Computed values

| Crystal | Symmetry | Theory | Remark | Computed bandgap [eV] | experiment |
|---|---|---|---|---|---|
| K2PbO3 | P63/mcm | DD-r²SCANH with spin-orbit coupling | - | 3.31 | - |
| TeClF5 (tellurium chloride pentafluoride) | P21 | r²SCAN+D4 | - | 3.88 | - |
| MgMnO4H2 | Pm | r²SCAN | - | 2.12 | - |
| NaLiSb2O4 | P-1 | r²SCAN | - | 3.50 | - |
| Li2NiF4 | Imma | HSE06 | - | 6.36 | - |
| InLa2Te4 | I-42d | HSE06 | - | 0.00 | - |
| GaCuNi5Ge | Pmm2 | r²SCAN | - | 0.00 | - |
| Ni3Ca2B6 | Cmmm | PBE | - | 0.00 | - |
| RbSbSe | Pnma | optB86b-vdW | - | 0.46 | - |
| Ag2MgSe2 | P-42m | r²SCAN | - | 0.77 | - |
| cubic CsSnCl3 | Pm-3m | HSEsol | - | 1.06 | band gap 2.83 eV (cubic perovskite, powder, 300 K, UV-visible diffuse reflectance) |
| WSeBr3 | C2/m | r²SCAN+rVV10 | - | 1.10 | - |
| Tl2Te (thallium(I) telluride) | Fm-3m | HSE06 | - | 0.00 | - |
| Cs2HfF6 | P63mc | HSE06 | - | 9.52 | - |
| MgRa2TeO6 | P63mc | G0W0 with spin-orbit coupling | - | 5.18 | - |
| Fe7BC2 | Cmc21 | PBE | - | 0.00 | - |
| FeNa2TeO6 | R3 | r²SCAN+U | - | 0.46 | - |
| Ba2OTe | P4/nmm | HSE06 | - | 2.65 | optical gap 3.0 eV (approximate value) |
| Li2CoPO4F | Pnma | r²SCAN+U+rVV10 | - | 3.61 | - |
| FeNiRbF7 | P4mm | r²SCAN | - | 0.55 | - |
| CrNaF4 | P21/c | HSE06 | - | 5.08 | - |
| Mg3TeSe2 | R3m | HSEsol | - | 2.55 | - |
| Ho2TeS2 | Immm | HSE06 | 4f levels left out | 2.46 | - |
| La2Pb2O7 | Cmc21 | DD-r²SCANH with spin-orbit coupling | - | 2.34 | - |
| LiIrS2 | P3m1 | evGW0 | - | 2.26 | - |
| V3S4 (trivanadium tetrasulfide) | C2/m | PBE | - | 0.00 | - |
| ScLuLi2O4 | P2/c | HSE06 | - | 6.02 | - |
| NpTe2 | Immm | r²SCAN | - | 0.00 | - |
| Mg4Cs2GeSb2 | I4/mmm | r²SCAN | - | 0.98 | - |
| Na3LiRe4O16 | P-43m | HSE06 | - | 6.27 | - |
| AgAuF4 (silver tetrafluoroaurate) | I4/mcm | HSE06 | - | 2.67 | - |
| NiTa2B2 | P4/mbm | r²SCAN | - | 0.00 | - |